{"compound": "Ba₂AuCu", "space_group": "#123", "method": "PBEsol", "cell volume per atom [Å³/atom]": 29}
{"compound": "sodium tin bromide", "space_group": "#36", "system": "+0.5% (010) biaxial strain", "method": "r2SCAN+rVV10", "cell volume per atom [Å³/atom]": 32}
{"compound": "Sn₂PtSSe₅", "space_group": "#156", "system": "pressurized to 6 GPa", "method": "optB88-vdW", "cell volume per atom [Å³/atom]": 22}
{"compound": "Y3PdAg2", "space_group": "C2/m", "method": "TM", "cell volume per atom [Å³/atom]": 23}
{"compound": "Zr₃PdAl₃Si₂", "space_group": "#189", "method": "HSE06", "cell volume per atom [Å³/atom]": 17}
{"compound": "GaAlN₂", "space_group": "#160", "method": "HSE06", "cell volume per atom [Å³/atom]": 11}
{"compound": "Fe₂CoIr₆", "space_group": "#162", "system": "+3% (0001) biaxial strain", "method": "PET-OMat-S (machine-learned potential)", "cell volume per atom [Å³/atom]": 14}
{"compound": "Ru2CoCu", "space_group": "R-3m", "method": "HISS", "remark": "doubtful", "cell volume per atom [Å³/atom]": 13}
{"compound": "potassium hydrosulfide", "space_group": "#11", "system": "-2.4% (001) biaxial strain", "method": "LDA", "remark": "doubtful: it relaxed to a cell whose proportions differ from the given one's by over 8%", "cell volume per atom [Å³/atom]": 20}
{"compound": "FrCs₃Br₄", "space_group": "#65", "method": "HSEsol", "cell volume per atom [Å³/atom]": 48}
{"compound": "Rb₂SCl₆", "space_group": "#225", "system": "ε_[111] = +0.5%, uniaxial", "method": "r2SCAN", "cell volume per atom [Å³/atom]": 27}
{"compound": "Ca2Ga4Se5S3", "space_group": "P1", "method": "PBEsol", "cell volume per atom [Å³/atom]": 23}
{"compound": "MgZn₃Zr₄Rh₄", "space_group": "#107", "system": "ε_[001] = -0.8%, uniaxial", "method": "PBEsol", "cell volume per atom [Å³/atom]": 16}
{"compound": "ZnCdTe₂", "space_group": "#115", "system": "3/3 SL", "method": "PET-OMat-S (machine-learned potential)", "cell volume per atom [Å³/atom]": 33}
{"compound": "3R-gallium selenide", "system": "ε_[11̄00] = -1%, uniaxial", "experiment": "unstrained GaSe (P63/mmc): volume = 24.13 Å³/atom (diffraction)", "method": "r2SCAN+D3(BJ)", "cell volume per atom [Å³/atom]": 24}
{"compound": "VFeSb", "space_group": "#216", "system": "-2.4% (001) biaxial strain", "method": "PBEsol", "cell volume per atom [Å³/atom]": 15}
{"compound": "RbAsF₄", "space_group": "#5", "method": "LDA", "cell volume per atom [Å³/atom]": 17}
{"compound": "Ti₃S₄Te₂", "space_group": "#156", "method": "rVV10", "cell volume per atom [Å³/atom]": 22}
{"compound": "TiIr₇", "space_group": "#225", "method": "OFR2", "cell volume per atom [Å³/atom]": 14}
{"compound": "Ta₂Ge₃", "space_group": "#139", "method": "PET-OMat-S (machine-learned potential)", "cell volume per atom [Å³/atom]": 17}
{"compound": "Ti₂V", "space_group": "#63", "method": "HSE06", "cell volume per atom [Å³/atom]": 16}
{"compound": "Hg₅S₃Se₂", "space_group": "#160", "method": "r2SCAN", "cell volume per atom [Å³/atom]": 27}
{"compound": "ScTaB₂", "space_group": "#38", "method": "r2SCAN+D3(BJ)", "cell volume per atom [Å³/atom]": 12}
{"compound": "HfTi5Mo2Ga4", "space_group": "C2/m", "method": "SevenNet-0 (machine-learned potential)", "cell volume per atom [Å³/atom]": 16}